DFT-PBEsol run on tetragonal CePdGa₆ [P4/mmm, #123], ε_biax = -1% in the (100) plane finished: atomic volume = 18.1 Å³/atom
DFT-PBE run on rhombohedral SnSiGe₂ [R3m, #160], ε_biax = +2.4% in the (0001) plane finished: lattice strain Δd/d0 of the (0001) planes = -0.899 %
MS2 run on ReSSe [P-3m1] (remark: doubtful: it includes the strain energy of another functional's geometry) finished: E_form = -0.15 eV per atom
DFT-PBEsol run on HfZr2TiO8 [Pm], -1.5% biaxial strain in the (100) plane finished: computed energy band gap = 3.11 eV
PBE+D3(BJ) run on monoclinic HfMoS₄ [Pm, #6], in the WMoS₄ lattice finished: computed energy band gap = 0.00 eV
r2SCAN+rVV10 run on HfSe2 [P63/mmc] finished: E_form = -1.35 eV per atom
DFT-PBEsol run on Sr2ZrSnO6 [P4/mmm] finished: atomic volume = 13.7 Å³/atom
DFT-PBEsol run on trigonal CrWN₂ [P-3m1, #164] (remark: doubtful) finished: E_form = -0.53 eV per atom
DFT-PBEsol run on orthorhombic manganese dioxide [Pnnm, #58], uniaxial [001] strain of +2% finished: atomic volume = 9.1 Å³/atom [expt.: unstrained MnO2 (P42/mnm): volume 9.25 Å³/atom (diffraction)]
DFT-PBE run on MgCd3S3Se [R3m] finished: atomic volume = 26.2 Å³/atom
DFT-r2SCAN run on InGaPAs [Pm] finished: atomic volume = 24.2 Å³/atom
r2SCAN+D3(BJ) run on hexagonal NaGaS₂ [P-6m2, #187] finished: DOS near EF (about ±0.2 eV) = 0.610 states/eV per atom